First-principles data

* K2HoF5 [Pnma]: DFT-PBEsol PBEsol bandgap without the f bands for the valence state in the Hubbard-I approximation 7.1 eV
* W4Gd2O15 [P2_1/c, no. 14], (010) slab: DFT (r2SCAN) ΔE_H* (anion site) 0.28 eV
* HgAg4Ge2S7 [Cc, no. 9]: an optimally tuned hybrid with spin-orbit coupling computed energy band gap 1.91 eV
* Ga3RhCa3 [C2/m, no. 12], (20-1) slab: RPBE (remark: on (20−1), next to Ca and Ga) RPBE activation energy for N2* dissociation 1.61 eV, E_a(N2(g) dissociative adsorption, RPBE) 1.47 eV, final-state energy E_FS for N2 dissociation (adjacent fragments, RPBE) -0.54 eV, transition-state energy E_TS for dissociative adsorption of N2 with the RPBE functional 1.468 eV
* Ga2Ni3Sc [C2/m, no. 12]: DFT (r2SCAN) density ρ 7.47 g cm⁻³, E_hull (compound itself excluded from the hull) 24 meV atom⁻¹, E_coh 4.48 eV atom⁻¹, density of states at the Fermi level 0.46 per eV per atom
* Cs4MnF6 [R-3c], gap: HSE06, wavelength: 589, thickness: 500: r²SCAN+U with independent particles and HSE06's gap polarization anisotropy of the absorption onset 0.10 eV, abs. coeff. (589 nm) 0.00 per μm, theoretical maximum solar cell efficiency for a film 500 nm thick 0.0 %, IPA optical dielectric constant 2.35, Abbe no. 71.0
* KSi2N3 [Cmc2_1, no. 36]: an optimally tuned hybrid computed energy band gap 5.85 eV
* beta-GeS2 [P21/c], In on Ge's site: the study of a defect in DD-RSH-CAM (with r²SCAN+rVV10's lattice and size correction) DD-RSH-CAM donor ionization energy 3.24 eV, defect acceptor level above the VBM (DD-RSH-CAM) 1.37 eV, depth of the deepest CTL from the closest band edge (DD-RSH-CAM functional) 1.37 eV
* GaTi2Si3 [Amm2, no. 38], (113) slab: RPA, on RPBE's structures adsorption energy of CO in the random phase approximation -1.02 eV
* Ag2PbTe3 [Imm2]: r²SCAN+rVV10 density ρ 6.58 g cm⁻³, E_hull (compound itself excluded from the hull) 146 meV atom⁻¹, E_coh 2.88 eV atom⁻¹, density of states at the Fermi level 0.25 per eV per atom
* BiY2O [P4/nmm, no. 129]: r²SCAN+rVV10 density ρ 7.57 g cm⁻³, E_hull (compound itself excluded from the hull) 37 meV atom⁻¹, E_coh 5.70 eV atom⁻¹, density of states at the Fermi level 0.40 per eV per atom
* Mn7Zr6 [C2/m, no. 12], (100) slab: DFT (r2SCAN) surface energy σ 1.78 J/m²
* Sc2Ba3O7 [I4/mmm, no. 139]: hybrid DFT (HSE06) computed energy band gap 0.00 eV
* IrTcHf2 [Fm-3m, no. 225]: DFT (r2SCAN) rigidity modulus 114 GPa, modulus of elasticity 291 GPa
* Al7Cu5Gd [Imm2, no. 44]: DFT (r2SCAN) total magnetic moment per atom 0.00 μB/atom
* CdSb2S4 [C2/m, no. 12]: hybrid DFT (HSE06) computed energy band gap 1.85 eV
* Sn2PdLi [R3m, no. 160]: r²SCAN+rVV10 density ρ 6.95 g cm⁻³, E_hull (compound itself excluded from the hull) 32 meV atom⁻¹, E_coh 3.67 eV atom⁻¹, density of states at the Fermi level 0.28 per eV per atom
* In7Ag16SbB8S32 [P1, no. 1], nonmagnetic calculation: hybrid DFT (HSE06) average volume per atom 20.3 Å³ per atom
* Au2ZnF8 [P2_1/c, no. 14]: DFT (r2SCAN) average volume per atom 14.0 Å³ per atom; vs observed: volume 14.07 Å³/atom (diffraction)
* Sr2Cu2CoO2S2 [I4/mmm], (105) surface: band alignment (HSE06, as a correction to r²SCAN+rVV10) (remark: about 0.5 eV more on a face of like energy) HSE06 CBO vs. InP at the lowest-energy facet 2.32 eV
* Ca7CdTi16O40 [Fmm2]: r²SCANh total magnetic moment per atom 0.00 μB/atom
* NaPtCu [P4/nmm]: r²SCAN+rVV10 density ρ 8.79 g cm⁻³, E_hull (compound itself excluded from the hull) 330 meV atom⁻¹, E_coh 3.68 eV atom⁻¹, density of states at the Fermi level 0.28 per eV per atom
* PbSe2 [I4/mcm], (001) surface: DFT (r2SCAN) (remark: on (001), C next to Pb, H to Se) r²SCAN barrier height ΔE‡ for dissociating adsorbed CH4 2.51 eV, energy barrier for dissociating gaseous CH4 on the surface (r²SCAN) 2.433 eV, CH4 dissociation TS energy (r2SCAN) 2.43 eV
* Al10Ge2O19 [Pm, no. 6]: DFT (r2SCAN) density ρ 3.37 g cm⁻³, E_hull (compound itself excluded from the hull) 76 meV atom⁻¹, E_coh 6.10 eV atom⁻¹